First-principles data

1. Nb3Ga2 (P4/mbm), (100) surface, 10.4 Å film: PBEsol (remark: doubtful: it includes the strain energy of another functional's geometry) surface energy σ 2.78 J/m2
2. Ba$_3$Mn$_2$O$_8$ (R$\bar{3}$m, No. 166), neutral V$_\text{Ba}$ center (6-fold site), 26-atom cell: r²SCAN theoretical maximum gap around the Fermi energy 1.067 eV, theoretical energy of the lowest unoccupied state relative to the highest occupied state 0.000 eV
3. YCl, sheet: PBEsol work function φ 4.73 eV
4. Cd4Se3S (P-43m), In substituting for Cd, 1 in 16: r2SCAN+D4 (remark: doubtful: it includes the strain energy of another functional's geometry) substitution energy E$_{sub}$ 0.84 eV
5. SnHfO$_4$ (Cmmm, No. 65): MACE-MPA-0 (machine-learned potential) average volume per atom 12.7 Å3/atom
6. Ta3MoSe8 (Cm): optB88-vdW density of states N(E) averaged over approximately E$_F$ ± 0.4 eV 0.596 states/eV per atom
7. Sb4Se3Te3 (Pm), sheet, 2 layers: PBE+D3(BJ) theoretical minimum direct energy gap 0.424 eV
8. SnBiSbSe$_4$ (R3m, No. 160), 2D sheet, 2 layers: LDA (remark: doubtful) VBM depth below vacuum 5.40 eV
9. InAlN$_2$ (Pmc2$_1$, No. 26), Cd$_\text{In}$ center, under +0.8% of biaxial strain in the (001) plane (on the ordered crystal's own axes), 1 in 8: PBE unit-cell edge length a 3.348 angstrom, cell parameter along the b axis 5.863 angstrom, c lattice constant 5.421 angstrom, mean distance between the dopant and its 4 nearest neighbours 2.268 angstrom, relative change in volume per atom 0.413 %
10. TaW$_2$Mo (Cmm2, No. 35), (010) surface plane, 4.5 Å film: r²SCAN (remark: doubtful: it includes the strain energy of another functional's geometry) surface energy σ 3.10 J/m2
11. TaNSe (P2$_1$/c, No. 14): PBEsol formation energy from the elements -0.80 eV atom⁻¹
12. InGaP$_2$ (P3m1, No. 156): WC theoretical maximum gap around the Fermi energy 0.854 eV, theoretical energy of the lowest unoccupied state relative to the highest occupied state 0.854 eV [measured: Ga0.5In0.5P (alloy, F-43m): band gap = 1.98 eV]
13. PtPdSi$_2$ (Pmc2$_1$, No. 26), (010) surface plane, 12.1 Å film: vdW-DF-cx work function φ 4.78 eV
14. In$_3$Ga$_2$PAs$_4$ (R3m, No. 160), (11$\bar{2}$0) surface plane, 8.4 Å film: PET-OMat-S (machine-learned potential) surface energy σ 0.47 J/m2
15. Ta$_2$NbCN$_2$ (Amm2, No. 38): PBE density of states N(E) averaged over approximately E$_F$ ± 0.4 eV 0.237 states/eV per atom
16. Mg$_3$Se$_2$S (Cmc2$_1$, No. 36): PET-MAD-S 1.6 (machine-learned potential) v$_t$ (polycrystal) 2.479 km/s, θ$_D$ from the mean sound velocity 283.2 K
17. CaF$_2$ (Fm$\bar{3}$m, No. 225), (111) surface plane, 6.4 Å film: HSE06@PBE theoretical minimum direct energy gap 8.761 eV [measured: bulk CaF2 (Fm-3m): smallest direct gap = 12.1 eV (far-UV reflectance)]
18. Ta$_4$NbC$_5$ (I4/mmm, No. 139): SevenNet-l3i5 (machine-learned potential) bulk modulus B 320 GPa
19. CrNbC$_2$, film with its surfaces parallel to the (11$\bar{2}$0) planes, about 7 Å thick (on the ordered crystal's own axes): r²SCAN (remark: doubtful) density of states N(E) averaged over approximately E$_F$ ± 0.2 eV 0.742 states/eV per atom
20. face-centered cubic Ni: WC total magnetic moment per atom 0.60 μ_B/atom [measured: saturation moment per atom = 0.6 μB (fcc)]
21. SnGeO$_4$ (P2$_1$/c, No. 14): PBE average volume per atom 10.2 Å3/atom
22. CaMgF$_4$ (Cmmm, No. 65), (010) surface plane, 10.7 Å film: HSE06@PBE theoretical energy gap 7.78 eV
23. Zr$_2$Nb$_3$Si$_2$N$_3$ (Cm, No. 8): PBEsol average volume per atom 13.5 Å3/atom
24. FeCo3, (001) film, about 8 Å thick ({111} on the underlying cubic axes), with Mn for the outermost Fe: PBE density of states N(E) averaged over approximately E$_F$ ± 0.2 eV 1.230 states/eV per atom, spin polarization around the Fermi energy -34.13 %, maximum local spin moment 2.809 μ_B
25. In3NPSb (P3m1), (11-20) surface, 6.1 Å film: WC CBM depth below vacuum 4.44 eV
26. rock-salt AgCl (Fm-3m), (001) surface, 8.4 Å film: HSE06@PBE VBM depth below vacuum 6.72 eV [measured: AgCl (Fm-3m): ionisation energy = 6 eV (photoemission threshold)]
27. ScInN$_2$ (I4$_1$/amd, No. 141), (001) surface plane, 9.1 Å film: PBEsol VBM depth below vacuum 3.85 eV
28. InAl2SbAs2 (Imm2): LDA average volume per atom 25.9 Å3/atom
29. D019 YAl$_3$ (P6$_3$/mmc, No. 194): LDA density of states N(E) averaged over approximately E$_F$ ± 0.4 eV 0.324 states/eV per atom
30. Pt$_2$GeCO$_2$ (Pc, No. 7): PBEsol θ$_D$ from the mean sound velocity 291.0 K
31. BaSnGe$_2$ (Cmcm, No. 63), (001) surface plane, 7.8 Å film: revPBE+D3(BJ) (remark: doubtful) Fermi-level density of states 0.127 states/eV per atom
32. rock-salt MgO, (110) surface plane, 10.4 Å film: PBE0@PBE CBM depth below vacuum 1.92 eV [measured: MgO (Fm-3m): electron affinity = 1 eV]